Task: estimate the PET-OMat-S (machine-learned potential) result for Al2 Co1 Mn1 Pt4 in R3̄m, rhombohedral.
Answer: volume 14 Å³ per atom

Q: What does r2SCAN+D3(BJ) give for Bi1 Br3 in P6₃22, hexagonal (-3% biaxial strain in the (0001) plane) (remark: doubtful: the result may have an error that comes from the set-up or the analysis)?
A: The mean electron mass is 0.65 electron masses.

Task: estimate the GFN1-xTB (tight binding) result for zinc-blende SiGe in F-43m (remark: without LO-TO splitting).
Answer: top optical phonon 333 cm⁻¹
Measurements on Si0.5Ge0.5 (diamond-type random alloy, Fd-3m) find a highest zone-centre phonon of 490 cm⁻¹ (film, 300 K, Raman scattering).

Q: What does PBE give for Rh?
A: The bulk modulus is 254 GPa.
Experimentally, it has a bulk modulus of 276 GPa (fcc).

Q: What does SevenNet-0 (machine-learned potential) give for Hf1 N3 Nb1 Ta1 in Amm2, orthorhombic?
A: The shear modulus (Hill average) is 138.2 GPa, the Young's modulus (Hill average) is 358.1 GPa, the Poisson's ratio (Hill average) is 0.296, the longitudinal speed of sound in a polycrystal is 6.289 km/s, the transverse speed of sound in a polycrystal is 3.386 km/s and the elastic Debye temperature is 500.7 K.

Task: estimate the PBEsol result for AlAgO3 in Pm-3m.
Answer: density 5.032 g/cm³, mean distance to the nearest neighbour 2.124 Å, lattice constant a 3.922 Å and mean distance from the Al site to its 12 nearest neighbours 2.773 Å

Q: What does LDA give for Co3 Pd1 Si4 in R3, rhombohedral (at 4 GPa)?
A: The density of states within about 0.2 eV of the Fermi level is 0.412 states/eV per atom.

Task: estimate the PBE+U result for CsCoNO4 in Pna21.
Answer: energy of formation -1.1 eV per atom

Q: What does HSE06@PBE give for monoclinic WO₃ in P2₁/c, monoclinic?
A: The theoretical band gap is 2.9 eV.
As measured, it has a band gap of 2.7 eV.

Task: estimate the PBE+D3(BJ) result for ordered TlAlS₀.₅Se₁.₅ in P3m1, trigonal (-0.8% uniaxial strain along [1-100]).
Answer: energy relative to the unstrained cell 0.379 meV/atom and uniaxial stress, positive in tension -0.529 GPa

Q: What does PBEsol give for PdIr2Si3 in P4mm?
A: The theoretical band gap is 0.0 eV.

Q: What does SevenNet-0 (machine-learned potential) give for Fe2 Mn1 Ni2 Pt3 in Pmm2, orthorhombic (remark: not the ground state)?
A: The volume is 13 Å³ per atom.

Q: What does PBEsol give for O6 Pt1 Se1 Sr2 in C2/m, monoclinic?
A: The static permittivity is 11.

Task: estimate the HSEsol result for wurtzite AlP in P63mc.
Answer: theoretical band gap 2.6 eV
In experiments on AlP (zincblende, F-43m), the band gap is 2.41 eV (300 K, indirect).

Task: estimate the PBE result for Bi1 La1 O6 Sc2 in R32, rhombohedral.
Answer: volume 14 Å³ per atom

Task: estimate the LDA result for NiAs-type SnCu in P6₃/mmc, hexagonal (-0.5% uniaxial strain along [0001]).
Answer: density of states within about 0.2 eV of the Fermi level 0.318 states/eV per atom, mean Fermi velocity 11.29 10⁵ m/s, energy relative to the unstrained cell 0.223 meV/atom and uniaxial stress, positive in tension -0.941 GPa

Task: estimate the PBE+U result for Cr1 Ni5 O8 in R3̄m, rhombohedral.
Answer: energy of formation -1.3 eV per atom

Q: What does GFN1-xTB (tight binding) give for As4 Ga8 N1 P3 in R3m, rhombohedral?
A: The lowest optical phonon at the zone centre (negative if imaginary) is 50.84 cm⁻¹.

Q: What does PBE give for orthorhombic perovskite KNbO₃?
A: The energy of formation is -2.6 eV per atom.
In the lab, it shows a formation enthalpy of -1336 kJ/mol (orthorhombic perovskite, powder, 298 K, oxide melt solution calorimetry with thermochemical cycle).

Task: estimate the PBE result for Cu3Au-type Pt₃Zn.
Answer: volume 15 Å³ per atom
Experiment gives it a volume of 14.75 Å³/atom (diffraction).

Q: What does HSEsol give for pyrochlore La₂Ti₂O₇ in Fd3̄m, cubic (+3% biaxial strain in the (110) plane)?
A: The theoretical band gap is 4.2 eV.
Experiment gives unstrained La2Ti2O7 (monoclinic perovskite, P21) a band gap of 3.8 eV.

Task: estimate the PBEsol result for ordered Sr₀.₅Ca₀.₅TiO₃ in Fm3̄m, cubic.
Answer: lattice constant a 7.737 Å, density 4.581 g/cm³ and mean distance to the nearest neighbour 2.094 Å

Q: What does PET-OMat-S+D3(BJ) (machine-learned potential) give for ordered W₀.₅Mo₀.₅S₁.₂₅Se₀.₇₅ in Pm, monoclinic (+2.4% uniaxial strain along [100])?
A: The energy relative to the unstrained cell is 5.967 meV/atom and the uniaxial stress, positive in tension is 4.274 GPa.

Task: estimate the WC result for Mo2 N3 W1 in Cmc2₁, orthorhombic.
Answer: density of states within about 0.4 eV of the Fermi level 0.469 states/eV per atom